Computed values

Compound; Space group; System; Functional; Volume [Å³ per atom]; observed
Cd2SrO3; P-3m1; -; DFT (LDA); 13.5; -
SrRuTeO6; P312; -2.4% [0001] uniaxial strain; DFT (r2SCAN); 13.9; -
TiSnPtS6; R3; at p = 4 GPa; HSE06+D3(BJ); 18.1; -
V8NiPd2Pt; C2/m; -; DFT (r2SCAN); 13.4; -
Li2Si; R-3m; -; hybrid DFT (HSE06); 16.6; -
Bi2OS2; P4/nmm; (110)-plane biaxial strain: -3%; MACE-MPA-0+D3(BJ) (machine-learned potential); 20.5; -
Al3B2As5; R3m; -; MS0; 19.3; -
LiSnNO; R3m; -; DFT (PBEsol); 13.2; -
Ba2Cu3S5; Cmmm; -; MACE-MPA-0 (machine-learned potential); 24.4; -
W4V2CN5; P3m1; -; DFT (r2SCAN); 9.7; -
SrAg3Si2; P6/mmm; -; vdW-DF2; 23.1; -
AuS2Cl; C2221; -; vdW-DF3-opt2; 24.4; -
γ-gallium monoselenide; R3m; -1% [1-100] uniaxial strain; r2SCAN+D3(BJ); 24.4; unstrained GaSe (P63/mmc): volume 24.13 Å³/atom (diffraction)
ordered Si0.25Ge0.75; R3m; (0001)-plane biaxial strain: -1.5%; DFT (r2SCAN); 21.5; -
barium indium oxide; I-42m; -; MACE-MPA-0 (machine-learned potential); 18.2; Ba2In2O5 (Ima2): volume 16.97 Å³/atom (diffraction)
ordered Hg0.6Zn0.4Te; I-4m2; +1.2% [001] uniaxial strain; PET-OMAD-S+D3(BJ) (machine-learned potential); 30.7; -